{"compound": "YNiB4", "space_group": "Pbam", "method": "DFT-r2SCAN", "computed band gap [eV]": 0.00}
{"compound": "SrBiCuS3", "space_group": "#62", "method": "DFT-HSE06", "computed band gap [eV]": 1.95}
{"compound": "Mn2ZrNbO8", "space_group": "#65", "method": "r2SCAN+U", "computed band gap [eV]": 0.00}
{"compound": "Eu3SbN", "space_group": "#221", "method": "DFT-HSE06", "computed band gap [eV]": 0.00}
{"compound": "AgTeF5", "space_group": "#62", "method": "r2SCAN+rVV10", "computed band gap [eV]": 3.80}
{"compound": "LiHg2AlS4", "space_group": "#82", "method": "DFT-r2SCAN", "computed band gap [eV]": 1.87}
{"compound": "LiLaZn2H8", "space_group": "P-3", "method": "DFT-HSE06", "computed band gap [eV]": 3.44}
{"compound": "Mg4In2Ga", "space_group": "#71", "method": "DFT-r2SCAN", "computed band gap [eV]": 0.00}
{"compound": "rock salt rubidium iodide", "space_group": "#225", "method": "GW (G0W0@r2SCAN)", "computed band gap [eV]": 6.51, "experiment": "band gap = 6.1 eV (rocksalt)"}
{"compound": "AcBiAs2", "space_group": "#6", "method": "DFT-HSE06", "computed band gap [eV]": 0.33}
{"compound": "AgSeS", "space_group": "P2/m", "method": "DFT-HSE06", "computed band gap [eV]": 0.00}
{"compound": "AcO(OH)", "space_group": "#4", "method": "DFT-HSE06", "computed band gap [eV]": 5.00}
{"compound": "ScNiRhCu", "space_group": "#47", "method": "DFT-r2SCAN", "computed band gap [eV]": 0.00}
{"compound": "KNaUBr6", "space_group": "#163", "method": "r2SCAN+U", "computed band gap [eV]": 1.81}
{"compound": "Y3GeTe2", "space_group": "#12", "method": "DFT-HSE06", "computed band gap [eV]": 0.00}
{"compound": "sillenite bismuth silicon oxide", "method": "DFT-HSE06", "computed band gap [eV]": 3.61, "experiment": "band gap = 3.25 eV (300 K, photocurrent excitation)"}